GeTe in R-3m was studied in MVS, where its computed energy gap equals 0.00 eV. In the lab, GeTe (amorphous) shows an optical gap of 0.7 eV (298 K, Tauc gap).
Within PBEsol, Hg₂ZnMg₃O₆ in Pm, monoclinic is found to have an average ε∞ of 5.598 and a long-wavelength index of refraction (isotropic average) of 2.366.
Within r2SCAN, ZnIrFeTa in F4̄3m, cubic is found to have a mean density of states in a window of roughly ±0.2 eV centred on EF of 0.136 states/eV per atom.
Within mBEEF, Ca₄Sr₂TeSe₅ in C2/m, monoclinic (remark: doubtful: it includes the strain energy of another functional's geometry) is found to have a ΔEf of -2.16 eV per atom.
AlPTe₃Se in P1, triclinic was studied in r2SCAN, where its CBM effective mass equals 0.50 m_e.
AgMgCsS₂ in Cmme, orthorhombic was studied in r2SCAN, where its static dielectric constant ε0 equals 8.7.
Within HSE06, chalcostibite CuSbS₂ in Pnma, orthorhombic is found to have a unit cell dimension a of 6.066 Å, a lattice parameter b of 3.806 Å, a lattice constant c of 14.58 Å, a crystal density of 4.921 g cm⁻³, a mean nearest-neighbor separation of 2.350 Å and a shortest center-to-vertex distance in the S coordination polyhedron of 2.318 Å. Experimentally, it has a = 6.016, b = 3.797, c = 14.499 Å (powder XRD, on the paper's own axes) and a density of 4.95 g/cm³ (chalcostibite, natural mineral).
Within PET-OMAD-S (machine-learned potential), ordered AlAs₀.₂Sb₀.₈ in R3m, rhombohedral is found to have a ΔEf of -0.16 eV per atom.
Within MACE-MPA-0 (machine-learned potential), FeSi2 in Fm-3m (-1% biaxial strain in the (111) plane) (remark: without LO-TO splitting) is found to have a top zone-centre optical mode of 282 cm-1.
Cr₄VTi in F4̄3m, cubic (cell parameters taken from TiTaCr₄) was studied in r2SCAN, where its min. optical phonon freq. at Γ (imag. as negative) equals 210.9 cm-1.
Within PBEsol, BaAgSn in P-6m2 is found to have a min. optical phonon freq. at Γ (imag. as negative) of 86.36 cm-1.
GaAl4PAs4 in Imm2 was studied in GFN1-xTB (tight binding), where its min. optical phonon freq. at Γ (imag. as negative) equals 56.92 cm-1.
Within PBEsol, RbNa2TaSe4 in I-42m (at 4 GPa) is found to have a cell volume per atom of 26.5 Å^3/atom.
LiNO₂ in Amm2, orthorhombic was studied in HSEsol, where its computed lowest direct bandgap equals 2.759 eV.
CdNaPSe₄ in I4̄, tetragonal (cell parameters taken from NaCdPS₄) was studied in r2SCAN, where its min. optical phonon freq. at Γ (imag. as negative) equals 18.25 cm-1, its average ε∞ equals 5.155, its long-wavelength index of refraction (isotropic average) equals 2.271 and its optical anisotropy Δn (ne − no) equals -0.105.
ordered K₁.₅Na₀.₅N₂Cl in Cm, monoclinic was studied in HSEsol, where its computed energy gap equals 0.00 eV.